Calculated properties

According to rev-vdW-DF2, rhombohedral Bi1 Nb1 O6 Sn2 (R3, rhombohedral) has a volume of 18 Å^3/atom.
According to PBEsol, Na2CrO4 (Cmcm) has a volume of 14 Å^3/atom. Measurements on Na2CrO4 (Cmcm) find a volume of 13.84 Å³/atom (diffraction).